HSE06+D3(BJ) predicts that Mo2W2S7Te [P3m1] has a calculated smallest direct gap of 1.484 eV.
v2-sregTM predicts that CdTiSi2O7 [C2] (keeping the CdZrSi2O7 lattice) has a calculated smallest direct gap of 2.759 eV.
HSE06 predicts that B5N2PAs2 [R3m] has a calculated smallest direct gap of 1.099 eV.
r2SCAN+SOC gives C5H5NTe3 [P-1] (biaxial ε_∥ = +2.4%, (001) plane) a calculated smallest direct gap of 0.579 eV.
HSEsol gives CsK5P2 [P3m1] (on the lattice of RbK5P2) a calculated smallest direct gap of 0.996 eV.
GLLB-SC gives COSe [R3m] (biaxial ε_∥ = +4.5%, (10-10) plane) a calculated smallest direct gap of 6.582 eV.
r²SCAN predicts that orthorhombic cadmium diphosphide (at a pressure of 4 GPa) has a calculated smallest direct gap of 2.056 eV. In experiments on CdP2 (P43212) at ambient pressure, the band gap is 2.02 eV (single crystal, 293 K).
HSE06 predicts that ordered CdS0.5Se0.5 [R-3m] (sheared by +4.5% between the [1-100] and [11-20] axes) has a calculated smallest direct gap of 0.692 eV, an energy relative to the unstrained cell of 4.746 meV/atom and a shear stress of 1.592 GPa.
N12-SX gives Sn3PtS8 [P-3m1] a calculated smallest direct gap of 2.556 eV.
evGW0@r2SCAN predicts that BT4 (BaTi4O9) [Pmmn] has a calculated smallest direct gap of 5.213 eV.
r2SCANh gives triclinic rubrene (C42H28) [P-1] a calculated smallest direct gap of 1.923 eV. Experimentally, C42H28 (P-1) has an optical gap of 2.38 eV (20 K, transmission EELS).
HSE06@PBE gives ordered GaP0.2As0.8 [Imm2] a calculated smallest direct gap of 1.496 eV. As measured, GaP0.2As0.8 (alloy, F-43m) has a band gap of 1.65 eV (300 K, direct, electroreflectance).
TASK predicts that cubic cuprous nitride (under biaxial strain of +1.6% in the (110) plane, other dimensions fixed) has a calculated smallest direct gap of 0.921 eV. When Cu3N (cubic anti-ReO3, Pm-3m) is measured, the smallest direct gap is 1.68 eV (film, 300 K, FTIR transmission and reflection).
B3LYP predicts that Sr3MoO6 [C2/m] (-2.25% [010] uniaxial strain) has a calculated smallest direct gap of 4.267 eV.
GW (G₀W₀@PBE) predicts that ordered ZnS0.5Se0.5 [P-4m2] has a calculated smallest direct gap of 2.650 eV.
r2SCAN+D3(BJ) predicts that C4H20B4Cl2N2O6 [P-1] (at 2 GPa) has a calculated smallest direct gap of 4.285 eV.
r2SCAN0 predicts that Rb2ZrClBr5 [I4mm] has a calculated smallest direct gap of 4.965 eV and a median energy of the optical transitions of 10.42 eV.
HSE06 predicts that GaAl5As4Sb2 [P3m1] (+3.6% shear strain between [0001] and [1-100]) has a calculated smallest direct gap of 0.566 eV, an energy relative to the unstrained cell of 3.208 meV/atom and a shear stress of 1.137 GPa.
HSEsol gives Sr3TiGeO7 [I4mm] (keeping the Sr3TiSnO7 lattice) a calculated smallest direct gap of 3.708 eV.
GGA-PBEsol predicts that ordered Mg0.5Zn1.5PbTe3 [P3m1] (keeping the MgHg2Zn3Te6 lattice) has a calculated smallest direct gap of 0.672 eV.
HSE06@PBE gives ordered Sn0.625Ge0.375O [P4mm] (biaxial ε_∥ = +2.4%, (001) plane) a calculated smallest direct gap of 1.976 eV.
evGW@r2SCAN predicts that Cs3Rb2CuBiSb [R3m] has a calculated smallest direct gap of 2.060 eV.
HSE06+D3 gives C18H4Cl4N4S4 [P-1] (at a pressure of 0.5 GPa) a calculated smallest direct gap of 2.051 eV.
HSE06@PBE predicts that Ba2HfO4 [I4/mmm] (+0.5% biaxial strain in the (110) plane) has a calculated smallest direct gap of 5.172 eV.
MS-B86bl predicts that PdTe2Br6 [P-1] (at a pressure of 8 GPa) has a calculated smallest direct gap of 1.133 eV.
evGW0@r2SCAN predicts that ordered KTa0.5Nb0.5O3 [Cm] (+2% [001] uniaxial strain) has a calculated smallest direct gap of 4.423 eV.
DD-r2SCANH gives Zn2HgS2Te [I-4m2] (at 1.5 GPa) a calculated smallest direct gap of 1.357 eV.
HSE06 predicts that ordered Cd0.625Hg0.375Se0.75Te0.25 [R3m] has a calculated smallest direct gap of 0.160 eV.
GLLB-SC predicts that RbYO2 [R-3m] (+2.25% shear strain between [11-20] and [1-100]) has a calculated smallest direct gap of 7.382 eV.
evGW0@r2SCAN predicts that tetragonal BiOBr [P4/nmm] (-3% biaxial strain in the (001) plane) has a calculated smallest direct gap of 4.636 eV and a median energy of the optical transitions of 7.662 eV. Experiment gives unstrained BiOBr (P4/nmm) a smallest direct gap of 3.0 eV (293 K, optical absorption).
r²SCAN gives CdSiO3 [Pmma] a calculated smallest direct gap of 2.602 eV. In experiments on CdSiO3 (P21/c), the band gap is 5.1 eV (powder, 10 K, synchrotron UV-VUV luminescence excitation edge).
evGW0@r2SCAN gives ordered Ba1.5Ca0.5HfS4 [P-3m1] a calculated smallest direct gap of 4.021 eV.